Calculated properties

Within r2SCAN meta-GGA, BaCo4As12 (space group Im-3) (remark: metallic, and in good metals electrons carry most of the heat) is found to have a B/G ratio of 1.38, a longitudinal sound velocity v_L of 5.52 km s⁻¹, a v_t of 3.35 km s⁻¹, a mean sound speed of 3.70 km s⁻¹, a Debye temperature (Θ_D) of 426 K and a κ_L,min of 1.0 W/m·K.
Within r2SCAN meta-GGA, TiMnNiAl (space group #216) is found to have a B/G ratio of 1.56, a longitudinal sound velocity v_L of 7.44 km s⁻¹, a v_t of 4.37 km s⁻¹, a mean sound speed of 4.85 km s⁻¹, a Debye temperature (Θ_D) of 623 K and a κ_L,min of 1.7 W/m·K.
Rh3PtSn4 (space group #6) was studied in r2SCAN meta-GGA (remark: metallic, and in good metals electrons carry most of the heat), where its B/G ratio equals 2.62, its longitudinal sound velocity v_L equals 4.23 km s⁻¹, its v_t equals 2.13 km s⁻¹, its mean sound speed equals 2.39 km s⁻¹, its Debye temperature (Θ_D) equals 266 K and its κ_L,min equals 0.66 W/m·K.
Nb2RuIr (space group #123) was studied in r2SCAN meta-GGA (remark: metallic, and in good metals electrons carry most of the heat), where its B/G ratio equals 3.78, its longitudinal sound velocity v_L equals 5.27 km s⁻¹, its v_t equals 2.33 km s⁻¹, its mean sound speed equals 2.63 km s⁻¹, its Debye temperature (Θ_D) equals 312 K and its κ_L,min equals 0.88 W/m·K.
MnIr2Al3 (space group #123) was studied in r2SCAN meta-GGA (remark: metallic, and in good metals electrons carry most of the heat), where its B/G ratio equals 1.55, its longitudinal sound velocity v_L equals 5.44 km s⁻¹, its v_t equals 3.20 km s⁻¹, its mean sound speed equals 3.55 km s⁻¹, its Debye temperature (Θ_D) equals 443 K and its κ_L,min equals 1.2 W/m·K.
CuAs2Te (space group #12) was studied in r2SCAN meta-GGA (remark: metallic, and in good metals electrons carry most of the heat), where its B/G ratio equals 1.88, its longitudinal sound velocity v_L equals 4.06 km s⁻¹, its v_t equals 2.26 km s⁻¹, its mean sound speed equals 2.52 km s⁻¹, its Debye temperature (Θ_D) equals 273 K and its κ_L,min equals 0.63 W/m·K.
C18H20CuN4O6 (space group #2) was studied in r²SCAN+rVV10, where its B/G ratio equals 2.44, its longitudinal sound velocity v_L equals 3.68 km s⁻¹, its v_t equals 1.89 km s⁻¹, its mean sound speed equals 2.12 km s⁻¹, its Debye temperature (Θ_D) equals 300 K and its κ_L,min equals 0.94 W/m·K.
Within r2SCAN meta-GGA, Mn5Si3 (space group #65) (remark: metallic, and in good metals electrons carry most of the heat) is found to have a B/G ratio of 1.32, a longitudinal sound velocity v_L of 6.04 km s⁻¹, a v_t of 3.71 km s⁻¹, a mean sound speed of 4.10 km s⁻¹, a Debye temperature (Θ_D) of 532 K and a κ_L,min of 1.4 W/m·K.
Within r2SCAN meta-GGA, HfSnAs2 (space group P-6m2) (remark: metallic, and in good metals electrons carry most of the heat) is found to have a B/G ratio of 1.43, a longitudinal sound velocity v_L of 3.87 km s⁻¹, a v_t of 2.33 km s⁻¹, a mean sound speed of 2.58 km s⁻¹, a Debye temperature (Θ_D) of 269 K and a κ_L,min of 0.58 W/m·K.
Within r²SCAN+rVV10, RbHoS2 (space group #166) is found to have a B/G ratio of 1.60, a longitudinal sound velocity v_L of 4.33 km s⁻¹, a v_t of 2.53 km s⁻¹, a mean sound speed of 2.80 km s⁻¹, a Debye temperature (Θ_D) of 280 K and a κ_L,min of 0.59 W/m·K.
Within r2SCAN meta-GGA, HfCuZn11 (space group #12) (remark: metallic, and in good metals electrons carry most of the heat) is found to have a B/G ratio of 1.72, a longitudinal sound velocity v_L of 4.82 km s⁻¹, a v_t of 2.76 km s⁻¹, a mean sound speed of 3.07 km s⁻¹, a Debye temperature (Θ_D) of 377 K and a κ_L,min of 0.98 W/m·K.
LuAuAl (space group #189) was studied in r2SCAN meta-GGA (remark: metallic, and in good metals electrons carry most of the heat), where its B/G ratio equals 2.27, its longitudinal sound velocity v_L equals 3.97 km s⁻¹, its v_t equals 2.09 km s⁻¹, its mean sound speed equals 2.34 km s⁻¹, its Debye temperature (Θ_D) equals 257 K and its κ_L,min equals 0.62 W/m·K.
Ca6Pd2N (space group #14) was studied in r2SCAN meta-GGA (remark: metallic, and in good metals electrons carry most of the heat), where its B/G ratio equals 2.15, its longitudinal sound velocity v_L equals 4.30 km s⁻¹, its v_t equals 2.30 km s⁻¹, its mean sound speed equals 2.57 km s⁻¹, its Debye temperature (Θ_D) equals 257 K and its κ_L,min equals 0.56 W/m·K.
Within r2SCAN meta-GGA, Ca4MgAl2Si3O14 (space group #1) is found to have a B/G ratio of 2.15, a longitudinal sound velocity v_L of 7.35 km s⁻¹, a v_t of 3.93 km s⁻¹, a mean sound speed of 4.39 km s⁻¹, a Debye temperature (Θ_D) of 562 K and a κ_L,min of 1.6 W/m·K.
Ti3NbC2P2 (space group #156) was studied in r2SCAN meta-GGA (remark: metallic, and in good metals electrons carry most of the heat), where its B/G ratio equals 1.47, its longitudinal sound velocity v_L equals 8.67 km s⁻¹, its v_t equals 5.18 km s⁻¹, its mean sound speed equals 5.73 km s⁻¹, its Debye temperature (Θ_D) equals 729 K and its κ_L,min equals 1.9 W/m·K.
Within r2SCAN meta-GGA, calcium silicon nitride (space group #14) is found to have a B/G ratio of 3.08, a longitudinal sound velocity v_L of 7.39 km s⁻¹, a v_t of 3.52 km s⁻¹, a mean sound speed of 3.95 km s⁻¹, a Debye temperature (Θ_D) of 506 K and a κ_L,min of 1.5 W/m·K.
Within r2SCAN meta-GGA, Ba3CoON2 (space group #123) is found to have a B/G ratio of 2.14, a longitudinal sound velocity v_L of 4.37 km s⁻¹, a v_t of 2.35 km s⁻¹, a mean sound speed of 2.62 km s⁻¹, a Debye temperature (Θ_D) of 279 K and a κ_L,min of 0.65 W/m·K.
Tb4Sb3 (space group #220) was studied in r²SCAN+rVV10 (remark: metallic, and in good metals electrons carry most of the heat), where its B/G ratio equals 2.08, its longitudinal sound velocity v_L equals 3.75 km s⁻¹, its v_t equals 2.03 km s⁻¹, its mean sound speed equals 2.27 km s⁻¹, its Debye temperature (Θ_D) equals 224 K and its κ_L,min equals 0.48 W/m·K.
Within r²SCAN+rVV10, Ag2AuGeTe4 (space group #121) (remark: metallic, and in good metals electrons carry most of the heat) is found to have a B/G ratio of 4.52, a longitudinal sound velocity v_L of 3.17 km s⁻¹, a v_t of 1.31 km s⁻¹, a mean sound speed of 1.48 km s⁻¹, a Debye temperature (Θ_D) of 142 K and a κ_L,min of 0.33 W/m·K.
Within r2SCAN meta-GGA, Ti8PdCu3 (space group P4/mmm) (remark: metallic, and in good metals electrons carry most of the heat) is found to have a B/G ratio of 2.31, a longitudinal sound velocity v_L of 5.98 km s⁻¹, a v_t of 3.14 km s⁻¹, a mean sound speed of 3.51 km s⁻¹, a Debye temperature (Θ_D) of 420 K and a κ_L,min of 1.1 W/m·K.
cesium sodium yttrium chloride (space group #225) was studied in r²SCAN+rVV10, where its B/G ratio equals 1.73, its longitudinal sound velocity v_L equals 3.66 km s⁻¹, its v_t equals 2.09 km s⁻¹, its mean sound speed equals 2.32 km s⁻¹, its Debye temperature (Θ_D) equals 222 K and its κ_L,min equals 0.45 W/m·K.
SrAuGe2 (space group #63) was studied in r2SCAN meta-GGA (remark: metallic, and in good metals electrons carry most of the heat), where its B/G ratio equals 3.26, its longitudinal sound velocity v_L equals 3.46 km s⁻¹, its v_t equals 1.61 km s⁻¹, its mean sound speed equals 1.82 km s⁻¹, its Debye temperature (Θ_D) equals 190 K and its κ_L,min equals 0.46 W/m·K.
Ni2IrPt2 (space group #166) was studied in r2SCAN meta-GGA (remark: metallic, and in good metals electrons carry most of the heat), where its B/G ratio equals 2.77, its longitudinal sound velocity v_L equals 4.72 km s⁻¹, its v_t equals 2.33 km s⁻¹, its mean sound speed equals 2.62 km s⁻¹, its Debye temperature (Θ_D) equals 327 K and its κ_L,min equals 0.92 W/m·K.
Experimentally, Bi2Te3 (R-3m) has a longitudinal speed of sound of 2600 m/s (bulk reference value), a transverse speed of sound of 1.55 km/s (polycrystal, 300 K, resonant ultrasound), a mean speed of sound of 1.778 km/s (continuous-wave resonance) and a Debye temperature of 155 K (calorimetric, near 0 K, from T^3 law). rhombohedral bismuth telluride (space group #166) was studied in r²SCAN+rVV10, where its B/G ratio equals 1.61, its longitudinal sound velocity v_L equals 2.66 km s⁻¹, its v_t equals 1.55 km s⁻¹, its mean sound speed equals 1.72 km s⁻¹, its Debye temperature (Θ_D) equals 157 K and its κ_L,min equals 0.30 W/m·K.
Within r2SCAN meta-GGA, B2 NdZn (remark: metallic, and in good metals electrons carry most of the heat) is found to have a B/G ratio of 1.93, a longitudinal sound velocity v_L of 3.69 km s⁻¹, a v_t of 2.04 km s⁻¹, a mean sound speed of 2.27 km s⁻¹, a Debye temperature (Θ_D) of 233 K and a κ_L,min of 0.51 W/m·K.
Within r2SCAN meta-GGA, Sc3Co2Si3 (space group #63) (remark: metallic, and in good metals electrons carry most of the heat) is found to have a B/G ratio of 1.46, a longitudinal sound velocity v_L of 7.32 km s⁻¹, a v_t of 4.38 km s⁻¹, a mean sound speed of 4.85 km s⁻¹, a Debye temperature (Θ_D) of 578 K and a κ_L,min of 1.4 W/m·K.
Within r²SCAN+rVV10, Ca2MgAs2 (space group #36) is found to have a B/G ratio of 1.52, a longitudinal sound velocity v_L of 5.18 km s⁻¹, a v_t of 3.07 km s⁻¹, a mean sound speed of 3.40 km s⁻¹, a Debye temperature (Θ_D) of 346 K and a κ_L,min of 0.74 W/m·K.
Within r2SCAN meta-GGA, CaPd3P (space group #129) (remark: metallic, and in good metals electrons carry most of the heat) is found to have a B/G ratio of 2.83, a longitudinal sound velocity v_L of 4.85 km s⁻¹, a v_t of 2.38 km s⁻¹, a mean sound speed of 2.67 km s⁻¹, a Debye temperature (Θ_D) of 305 K and a κ_L,min of 0.79 W/m·K.
Within r2SCAN meta-GGA, GaRuF6 (space group #148) is found to have a B/G ratio of 1.23, a longitudinal sound velocity v_L of 4.46 km s⁻¹, a v_t of 2.79 km s⁻¹, a mean sound speed of 3.07 km s⁻¹, a Debye temperature (Θ_D) of 400 K and a κ_L,min of 1.1 W/m·K.
Within r2SCAN meta-GGA, Sr4Ag3Al (space group #25) (remark: metallic, and in good metals electrons carry most of the heat) is found to have a B/G ratio of 2.50, a longitudinal sound velocity v_L of 3.10 km s⁻¹, a v_t of 1.58 km s⁻¹, a mean sound speed of 1.77 km s⁻¹, a Debye temperature (Θ_D) of 166 K and a κ_L,min of 0.34 W/m·K.
BaAs2Se4 (space group Cc) was studied in r²SCAN+rVV10, where its B/G ratio equals 2.37, its longitudinal sound velocity v_L equals 2.71 km s⁻¹, its v_t equals 1.41 km s⁻¹, its mean sound speed equals 1.58 km s⁻¹, its Debye temperature (Θ_D) equals 154 K and its κ_L,min equals 0.33 W/m·K.
Within r2SCAN meta-GGA, Li4Zn(NH2)6 (space group #20) is found to have a B/G ratio of 1.38, a longitudinal sound velocity v_L of 5.11 km s⁻¹, a v_t of 3.10 km s⁻¹, a mean sound speed of 3.43 km s⁻¹, a Debye temperature (Θ_D) of 507 K and a κ_L,min of 1.6 W/m·K.